Calculated properties

[rev-vdW-DF2] trigonal SSeTi in P3m1, at the lattice parameters of HfSSe: bulk modulus B = 16 GPa
[PET-MAD-S 1.6 (machine-learned potential)] B2 AlIr in Pm-3m: bulk modulus B = 202 GPa
[PET-MAD-S 1.6 (machine-learned potential)] orthorhombic Ga2SrZn2 in Imm2: bulk modulus B = 56 GPa
[rev-vdW-DF2] alpha-tin(II) sulfide in Pnma: bulk modulus B = 32 GPa; vs experiment: bulk modulus = 38.68 GPa (polycrystal, 97% dense, ultrasonic speeds)
[DFT (r2SCAN)] CsMgBiH6 in P3m1 (remark: doubtful: the cell is unstable against strain in DFT): bulk modulus B = 9 GPa
[PET-MAD-S 1.6 (machine-learned potential)] trigonal N6Nb3Ta2Ti in P3m1: bulk modulus B = 262 GPa
[SevenNet-0 (machine-learned potential)] trigonal BInNSb in P3m1 (remark: doubtful: it relaxed to a cell whose proportions differ from the given one's by over 8%): bulk modulus B = 62 GPa
[MACE-MPA-0 (machine-learned potential)] monoclinic Si11Sn in Cm: bulk modulus B = 64 GPa
[SevenNet-0+D3(BJ) (machine-learned potential)] cubic BaF4Sr in Fd-3m: bulk modulus B = 61 GPa
[MACE-MPA-0 (machine-learned potential)] tetragonal CoMoTi2 in P4/mmm: bulk modulus B = 160 GPa
[DFT (r2SCAN)] cubic CoFe in Pm-3m: bulk modulus B = 197 GPa; vs experiment: bulk modulus = 188 GPa (300 K)
[DFT (PBEsol)] zinc blende tin monocarbide in F-43m: bulk modulus B = 136 GPa
[DFT (PBE)] Mg4PBr5 in P-62m: bulk modulus B = 28 GPa
[revPBE] cubic Cr (chromium metal) in Im-3m (remark: doubtful): bulk modulus B = 249 GPa; vs experiment: bulk modulus = 160 GPa (bcc)
[DFT (PBE)] hexagonal AsNi2Sb in P-6m2: bulk modulus B = 122 GPa
[DFT (r2SCAN)] AlB2 in P6/mmm: bulk modulus B = 193 GPa; vs experiment: bulk modulus = 170 GPa
[revPBE+D3(BJ)] rhombohedral BaCdF4 in R-3m: bulk modulus B = 66 GPa
[DFT (PBE)] orthorhombic HLaO in Fddd: bulk modulus B = 83 GPa
[optB88-vdW] fluorite-type cobalt disilicide: bulk modulus B = 170 GPa; vs experiment: CoSi2 (Fm-3m): bulk modulus = 158 GPa (298 K, 660 A film on Si(100), from fitted C11 and C12, Brillouin scattering)
[DFT (PBE)] orthorhombic Cd2Se3TeZn2 in Pmm2: bulk modulus B = 47 GPa
[vdW-DF2] trigonal AlIn2Sb3 in P3m1: bulk modulus B = 30 GPa
[DFT (PBE)] cubic PbTiO3 in Pm-3m, started as Pmmm: bulk modulus B = 172 GPa; vs experiment: PbTiO3 (tetragonal perovskite, P4mm): bulk modulus = 88 GPa (single crystal, Brillouin light scattering)
[DFT (PBE)] Cs2F6InNa double perovskite: bulk modulus B = 32 GPa
[PET-OMAD-S (machine-learned potential)] rhombohedral Ge7Pb3 in R3m: bulk modulus B = 47 GPa